Within PBEsol, Ga2NP (space group P3m1, No. 156) is found to have a lattice parameter along the a axis of 3.514 angstrom, a lattice parameter c of 17.34 angstrom, a D_calc of 4.954 g cm⁻³, an average nearest-neighbour interatomic distance of 2.086 angstrom, a minimum first-shell coordination distance d_min of P of 2.245 angstrom and a longest P–neighbour distance in the first coordination sphere of 2.362 angstrom.
Within PBE, PZT 50/50 (space group P4mm, No. 99) is found to have a lattice parameter along the a axis of 3.989 angstrom, a D_calc of 7.514 g cm⁻³ and an average nearest-neighbour interatomic distance of 2.062 angstrom.
Within PBE+U, Sr2NiIn2O6 (space group Cmce) is found to have a lattice parameter along the a axis of 5.299 angstrom, a unit-cell parameter b of 21.85 angstrom and a lattice parameter c of 5.671 angstrom.
CsCl-type AlRu (-2% uniaxial strain along [111]) was studied in PBEsol, where its lattice parameter along the a axis equals 2.966 angstrom, its D_calc equals 8.152 g cm⁻³, its average nearest-neighbour interatomic distance equals 2.526 angstrom, its minimum first-shell coordination distance d_min of Ru equals 2.526 angstrom, its longest Ru–neighbour distance in the first coordination sphere equals 2.583 angstrom and its mean transverse normal strain equals 0.478 %. Measurements on unstrained AlRu (Pm-3m) find a = 2.992 Å (quoted from Fleischer et al.). Measurements on unstrained AlRu (CsCl type (B2), Pm-3m) find a density of 7.87 g/cm³ (theoretical density).
Within PBE, ordered Sn0.5Si0.5O2 (space group C222_1, No. 20) is found to have a lattice parameter along the a axis of 7.432 angstrom, a unit-cell parameter b of 7.442 angstrom, a lattice parameter c of 7.571 angstrom, a D_calc of 3.344 g cm⁻³ and an average nearest-neighbour interatomic distance of 1.693 angstrom.
Within PBEsol, Sn5C4Ge (space group R3m) (at 20 GPa) is found to have a lattice parameter along the a axis of 3.441 angstrom, a lattice parameter c of 45.52 angstrom, a D_calc of 7.620 g cm⁻³, an average nearest-neighbour interatomic distance of 2.138 angstrom, a minimum first-shell coordination distance d_min of Ge of 2.488 angstrom and a longest Ge–neighbour distance in the first coordination sphere of 2.499 angstrom.
Within PBEsol, Rb2CuSbCl6 (space group P-3m1, No. 164) is found to have a lattice parameter along the a axis of 7.179 angstrom, a lattice parameter c of 6.071 angstrom, a D_calc of 3.487 g cm⁻³, an average nearest-neighbour interatomic distance of 2.757 angstrom, a minimum first-shell coordination distance d_min of Sb of 2.636 angstrom and a longest Sb–neighbour distance in the first coordination sphere of 2.636 angstrom.
cubic PbVO3 (space group Pm-3m) was studied in PBE, where its lattice parameter along the a axis equals 3.907 angstrom, its D_calc equals 8.523 g cm⁻³ and its average nearest-neighbour interatomic distance equals 2.115 angstrom.
Mg3Zn4O7 (space group R3m, No. 160) (R3m order with 29% unlike pairs) was studied in PBE, where its lattice parameter along the a axis equals 3.269 angstrom, its lattice parameter c equals 55.84 angstrom, its D_calc equals 4.303 g cm⁻³ and its average nearest-neighbour interatomic distance equals 1.995 angstrom.
FeCoO2 (space group P2/m, No. 10) was studied in PBEsol, where its lattice parameter along the a axis equals 3.121 angstrom, its unit-cell parameter b equals 2.789 angstrom, its lattice parameter c equals 4.181 angstrom, its D_calc equals 6.775 g cm⁻³, its average nearest-neighbour interatomic distance equals 2.091 angstrom and its conventional unit-cell parameter β equals 98.70 deg.
PAsO4 (space group Pnma, No. 62) was studied in PBE+D3(BJ), where its lattice parameter along the a axis equals 8.375 angstrom, its unit-cell parameter b equals 5.061 angstrom, its lattice parameter c equals 7.292 angstrom, its D_calc equals 3.651 g cm⁻³, its average nearest-neighbour interatomic distance equals 1.594 angstrom and its minimum first-shell coordination distance d_min of As equals 1.835 angstrom. Measurements on it find a = 8.431, b = 5.023, c = 7.204 Å (diffraction, on the paper's own axes).
Fe6Co5Ni (space group Cmmm, No. 65) (+1% biaxial strain in the (001) plane) was studied in r2SCAN, where its lattice parameter along the a axis equals 4.059 angstrom, its unit-cell parameter b equals 12.17 angstrom, its lattice parameter c equals 5.606 angstrom, its D_calc equals 8.253 g cm⁻³, its average nearest-neighbour interatomic distance equals 2.458 angstrom and its minimum first-shell coordination distance d_min of Co equals 2.455 angstrom.
TaVS5 (space group I4mm, No. 107) (at 1 GPa) was studied in PBEsol, where its lattice parameter along the a axis equals 6.249 angstrom, its lattice parameter c equals 10.93 angstrom, its D_calc equals 3.052 g cm⁻³, its average nearest-neighbour interatomic distance equals 2.202 angstrom, its minimum first-shell coordination distance d_min of V equals 2.148 angstrom and its longest V–neighbour distance in the first coordination sphere equals 2.220 angstrom.
K2BaMgP2O8 (space group P-3m1, No. 164) was studied in r2SCAN, where its lattice parameter along the a axis equals 5.425 angstrom, its lattice parameter c equals 7.220 angstrom, its D_calc equals 3.878 g cm⁻³, its average nearest-neighbour interatomic distance equals 1.827 angstrom, its minimum first-shell coordination distance d_min of Mg equals 2.109 angstrom and its longest Mg–neighbour distance in the first coordination sphere equals 2.109 angstrom.
MgCdSSe (space group Pmm2, No. 25) was studied in PBE, where its lattice parameter along the a axis equals 4.211 angstrom, its unit-cell parameter b equals 4.228 angstrom, its lattice parameter c equals 5.917 angstrom, its D_calc equals 3.905 g cm⁻³ and its average nearest-neighbour interatomic distance equals 2.534 angstrom.
Within PBE+D3(BJ), TaW3Se5Te3 (space group Pm, No. 6) (-1.5% uniaxial strain along [100]) is found to have a lattice parameter along the a axis of 5.791 angstrom, a unit-cell parameter b of 3.408 angstrom, a lattice parameter c of 13.17 angstrom, a D_calc of 9.649 g cm⁻³, an average nearest-neighbour interatomic distance of 2.585 angstrom and a minimum first-shell coordination distance d_min of Te of 2.710 angstrom.
Au10SnBi (space group C2) (+1.6% uniaxial strain along [100]) was studied in PBE, where its lattice parameter along the a axis equals 10.34 angstrom, its unit-cell parameter b equals 5.180 angstrom, its lattice parameter c equals 9.165 angstrom, its D_calc equals 16.36 g cm⁻³, its average nearest-neighbour interatomic distance equals 2.919 angstrom and its minimum first-shell coordination distance d_min of Sn equals 2.944 angstrom.
rutile-type magnesium hydride (at 4 GPa) was studied in PBE, where its lattice parameter along the a axis equals 4.389 angstrom, its lattice parameter c equals 2.972 angstrom, its D_calc equals 1.527 g cm⁻³, its average nearest-neighbour interatomic distance equals 1.889 angstrom, its minimum first-shell coordination distance d_min of Mg equals 1.889 angstrom and its longest Mg–neighbour distance in the first coordination sphere equals 1.920 angstrom. In experiments on MgH2 (tetragonal, P42/mnm) at ambient pressure, the density is 1.45 g/cm³ (298 K). In experiments on MgH2 (α, rutile type, P42/mnm) at ambient pressure, a = 4.503, c = 3.012 Å.
MgPbGe2N4 (space group Cm, No. 8) was studied in PBE, where its lattice parameter along the a axis equals 9.292 angstrom, its unit-cell parameter b equals 5.674 angstrom, its lattice parameter c equals 5.262 angstrom, its D_calc equals 6.247 g cm⁻³, its average nearest-neighbour interatomic distance equals 1.945 angstrom and its conventional unit-cell parameter β equals 124.0 deg.
B3NP2 (space group Imm2, No. 44) (+1% biaxial strain in the (100) plane) was studied in PBEsol, where its lattice parameter along the a axis equals 2.984 angstrom, its unit-cell parameter b equals 9.102 angstrom, its lattice parameter c equals 4.277 angstrom, its D_calc equals 3.098 g cm⁻³, its average nearest-neighbour interatomic distance equals 1.723 angstrom and its minimum first-shell coordination distance d_min of N equals 1.585 angstrom.
Sc2In2GaN5 (space group R3m) (-0.5% biaxial strain in the (0001) plane) was studied in PBEsol, where its lattice parameter along the a axis equals 3.173 angstrom, its lattice parameter c equals 38.83 angstrom, its D_calc equals 6.760 g cm⁻³, its average nearest-neighbour interatomic distance equals 2.226 angstrom, its minimum first-shell coordination distance d_min of N equals 2.168 angstrom and its longest N–neighbour distance in the first coordination sphere equals 2.312 angstrom.
Within PBE+U, RbS2VO7 (space group P1) is found to have a lattice parameter along the a axis of 5.254 angstrom, a unit-cell parameter b of 5.256 angstrom and a lattice parameter c of 14.78 angstrom.
Within PBE+D3(BJ), CuSbF2Br2 (space group P4mm) is found to have a lattice parameter along the a axis of 3.743 angstrom, a lattice parameter c of 8.447 angstrom, a D_calc of 5.376 g cm⁻³ and an average nearest-neighbour interatomic distance of 2.370 angstrom.
Cd4P6ICl (space group C2) (+0.8% biaxial strain in the (010) plane) was studied in r2SCAN, where its lattice parameter along the a axis equals 8.257 angstrom, its unit-cell parameter b equals 9.165 angstrom, its lattice parameter c equals 7.627 angstrom, its D_calc equals 4.662 g cm⁻³, its average nearest-neighbour interatomic distance equals 2.436 angstrom and its minimum first-shell coordination distance d_min of P equals 2.188 angstrom.